{"compound": "hexagonal ScBN2", "space_group": "P-6m2, hexagonal", "system": "on the lattice of AlBN2", "method": "rVV10", "average DOS within approximately ±0.2 eV of the Fermi level [states/eV per atom]": 0.441, "mean magnitude of the group velocity on the Fermi surface [10⁵ m/s]": 2.572}
{"compound": "tetragonal LaC2", "space_group": "I4/mmm, tetragonal", "method": "GGA-PBE", "lowest Γ-point phonon frequency excluding acoustic modes (imaginary reported as negative) [1/cm]": 271.9}
{"compound": "Pb2NbTiO6", "space_group": "P4/mmm", "system": "+1.2% biaxial strain in the (110) plane", "method": "GGA-PBEsol", "remark": "doubtful: the k-mesh, or the interpolation on it, may be too coarse", "average DOS within approximately ±0.2 eV of the Fermi level [states/eV per atom]": 0.237}
{"compound": "monoclinic Nb2AsP3", "space_group": "Cm, monoclinic", "system": "-0.75% uniaxial strain along [001]", "method": "GGA-PBEsol", "strain energy [meV atom⁻¹]": 0.746, "uniaxial stress (tension positive) [GPa]": -1.830}
{"compound": "KCl", "observed": "volume = 30.94 Å³/atom (diffraction)", "method": "r2SCAN+rVV10", "V/N [Å³ per atom]": 30.2}
{"compound": "Cs4SnGeCl12", "space_group": "R-3m", "method": "GGA-PBEsol", "elastic stiffness coefficient c33 [GPa]": 20.65, "elastic stiffness coefficient c44 [GPa]": 5.50, "Poisson's ratio (Voigt–Reuss–Hill average)": 0.268, "polycrystalline P-wave velocity [km s⁻¹]": 2.341, "polycrystalline transverse sound velocity [km s⁻¹]": 1.318, "Debye temperature ΘD from the average sound velocity [K]": 140.1}
{"compound": "monoclinic ZrPtNi2Si4", "space_group": "Pm, monoclinic", "system": "+1.5% shear strain between [010] and [001]", "method": "MACE-MPA-0 (machine-learned potential)", "strain energy [meV atom⁻¹]": 0.453, "shear stress τ [GPa]": 0.650}
{"compound": "C15 ScAl2", "space_group": "Fd-3m, cubic", "system": "at 2.5 GPa", "method": "PET-OMAD-S (machine-learned potential)", "remark": "without LO-TO splitting", "highest Γ-point phonon frequency [1/cm]": 490}
{"compound": "monoclinic WMoP2As2", "space_group": "Cm, monoclinic", "system": "-1% uniaxial strain along [001]", "method": "GGA-PBEsol", "lattice parameter along the a axis [Å]": 11.45, "b lattice parameter [Å]": 3.204, "c-axis length [Å]": 5.078, "calculated density [g/cc]": 8.763, "⟨dNN⟩ [Å]": 2.350, "shortest W–X distance (X in the first shell) [Å]": 2.460}
{"compound": "W3S5Te", "system": "ultrathin sheet, -0.75% biaxial strain in its plane", "method": "GFN1-xTB (tight binding)", "computed smallest valence-to-conduction band gap at the same k-point [eV]": 2.070}
{"compound": "orthorhombic ZnMnTe2", "space_group": "Pmmm, orthorhombic", "method": "LAK", "average DOS within approximately ±0.4 eV of the Fermi level [states/eV per atom]": 0.195, "maximum site-projected spin moment [μB]": 4.203}
{"compound": "hexagonal YTiO3", "space_group": "P63/mmc, hexagonal", "observed": "YTiO3 (Pnma): volume = 11.55 Å³/atom (293 K, diffraction)", "method": "GGA-PBE", "V/N [Å³ per atom]": 12.9}
{"compound": "orthorhombic Ga4PAs3", "space_group": "Amm2, orthorhombic", "method": "r²SCAN", "V/N [Å³ per atom]": 22.1}
{"compound": "LiPbAlAs2", "space_group": "Pmmm", "method": "PBE+D3(BJ)", "V/N [Å³ per atom]": 25.2}
{"compound": "trigonal Ti2Pt3Se10", "space_group": "P-3m1, trigonal", "method": "GFN1-xTB (tight binding)", "V/N [Å³ per atom]": 18.7}
{"compound": "cubic YScFe4", "space_group": "F-43m, cubic", "method": "GGA-PBEsol", "V/N [Å³ per atom]": 14.2}
{"compound": "cubic MoRuSi", "space_group": "F-43m, cubic", "method": "GGA-PBE", "lowest Γ-point phonon frequency excluding acoustic modes (imaginary reported as negative) [1/cm]": 220.0}
{"compound": "TaNb5N6", "space_group": "Cm", "system": "-1.5% biaxial strain in the (001) plane", "method": "GGA-PBE", "average DOS within approximately ±0.4 eV of the Fermi level [states/eV per atom]": 0.203, "strain energy [meV atom⁻¹]": 10.42, "avg. in-plane stress (+ = tension) [GPa]": -10.22}
{"compound": "cubic BaF2", "space_group": "Fm-3m", "observed": "shear modulus = 25.1 GPa (fluorite), Young's modulus = 65.8 GPa, C11 = 89.5 GPa (cubic, single crystal, 298 K, adiabatic), C12 = 41.57 GPa (single crystal, 298 K), C44 = 25.7 GPa (at 298 K, by ultrasonic pulse superposition, on a single crystal), Poisson's ratio = 0.31 (cubic, polycrystal, 293 K)", "method": "MACE-MPA-0 (machine-learned potential)", "isotropic shear modulus μ (Hill approximation) [GPa]": 22.55, "Young's modulus (Voigt–Reuss–Hill average) [GPa]": 59.63, "elastic stiffness coefficient c11 [GPa]": 85.81, "elastic stiffness coefficient c12 [GPa]": 40.86, "elastic stiffness coefficient c44 [GPa]": 22.60, "Poisson's ratio (Voigt–Reuss–Hill average)": 0.322}
{"compound": "BaSrW2O8", "space_group": "I-4", "system": "+1.5% biaxial strain in the (001) plane", "method": "LDA", "strain energy [meV atom⁻¹]": 2.901, "avg. in-plane stress (+ = tension) [GPa]": 2.023}
{"compound": "monoclinic In3Ga2AlN6", "space_group": "Cm, monoclinic", "method": "GGA-PBE", "average electron effective mass [m0]": 0.08}
{"compound": "YFe2CoH6", "space_group": "Amm2", "method": "MACE-MPA-0 (machine-learned potential)", "remark": "doubtful: it relaxed to a cell whose proportions differ from the given one's by over 8%", "V/N [Å³ per atom]": 8.0}
{"compound": "CsLiCu2Br6", "space_group": "I-4m2", "system": "at 1.5 GPa", "method": "r²SCAN", "lattice parameter along the a axis [Å]": 7.158, "c-axis length [Å]": 10.45, "calculated density [g/cc]": 4.629, "⟨dNN⟩ [Å]": 2.634}
{"compound": "Cd4Sn2S4TeSe", "space_group": "Amm2", "method": "PET-OMAD-S (machine-learned potential)", "lowest Γ-point phonon frequency excluding acoustic modes (imaginary reported as negative) [1/cm]": 18.94}